Simulation summary

HT-TiPtGe (Pnma) by r2SCAN → volume per atom 15.6 A^3/atom
LiRh4In5 (Cmmm), (010) surface by r2SCAN+rVV10 → workfunction 4.38 eV
orthorhombic NbBBi (Cmcm) by r2SCAN → calculated band gap 0.00 eV
Ni4Cu20Be22PbSn (Amm2) by r2SCAN → site magnetic moment (max.) 0.18 μB, magnetization 0.02 T, modulus of the electron spin polarization P(E$_{F}$) 4 %
trigonal Zr$_{2}$N$_{2}$Te (P$\bar{3}$m1) by r2SCAN → K$_{0}$ 140 GPa
orthorhombic TlIr$_{3}$O$_{6}$ (Cmcm) by r2SCAN → modulus of rigidity 25 GPa, elastic modulus 68 GPa
orthorhombic Li$_{2}$ZnSiS$_{4}$ (Pmn2$_{1}$) by r2SCAN+rVV10 → mass density 2.57 g cm⁻³, energy relative to competing phases 10 meV atom⁻¹, crystal binding energy relative to isolated atoms 3.92 eV/atom
rhombohedral Bi$_{2}$GeS$_{4}$ (R$\bar{3}$m) by HSE06 → calculated lowest direct bandgap 1.22 eV
triclinic ErY$_{2}$CuO$_{6}$ (P$\bar{1}$) by r2SCAN → volume per atom 12.8 A^3/atom
orthorhombic RbAgZrSeS$_{2}$ (Cmcm), (010) face by r2SCAN+rVV10 → surface energy 0.39 J/m^2
trigonal Sr$_{3}$Bi$_{4}$Sb$_{2}$O$_{18}$ (P321) by r2SCAN+rVV10 → volume per atom 15.3 A^3/atom
trigonal La$_{2}$TeO$_{6}$ (P321) by r2SCAN → calculated band gap 3.58 eV; vs experimental value: La2TeO6 (P212121): optical gap 4.3 eV (roughly, at an unstated temperature, from a diffuse-reflectance Tauc plot, on a powder)
orthorhombic Tl$_{2}$TiO$_{5}$ (Pnma) by r2SCAN+rVV10 → net magnetic moment μ 0.00 μ_B/atom
SrPdS2 (I41/amd), neutral S vacancy, S-rich by r2SCAN+rVV10 → E$_{form}$ 3.04 eV
orthorhombic Ni$_{6}$GaGe$_{2}$Sb (Cmcm) by r2SCAN → formation energy per atom -0.20 eV/atom
trigonal Ca$_{4}$Pd$_{3}$C$_{12}$ (P$\bar{3}$m1) by r2SCAN → calculated band gap 0.00 eV
rhombohedral TlBaBi$_{2}$Nb$_{3}$O$_{12}$ (R32), (0001) face by r2SCAN → E$_{vac}$ − E$_{VBM}$ 5.11 eV
cubic Zr$_{3}$As$_{3}$Te (I$\bar{4}$3m) by r2SCAN → volume per atom 23.3 A^3/atom
cubic IrPt$_{7}$Si$_{4}$ (P$\bar{4}$3m) by r2SCAN → K$_{0}$ 238 GPa
orthorhombic Ca$_{3}$YbS$_{4}$ (Pmmm) by r2SCAN → volume per atom 22.6 A^3/atom
monoclinic Fe$_{2}$GeAs (P2$_{1}$/c), (11$\bar{1}$) face by r2SCAN → surface energy 1.21 J/m^2
NbCu3Pb10 (I4/m) by r2SCAN → modulus of rigidity 16 GPa, elastic modulus 43 GPa
tetragonal Ta$_{49}$Ni$_{11}$Si$_{12}$ (P422), neutral vacancy on the Ta sublattice (V$_\text{Ta}$), Ta-rich by r2SCAN → E$_{form}$ 0.33 eV
rhombohedral Sr$_{3}$Zn$_{2}$As$_{2}$S$_{2}$ (R$\bar{3}$m), neutral vacancy on the S sublattice (V$_\text{S}$), S-rich by r2SCAN+rVV10 → E$_{form}$ 5.36 eV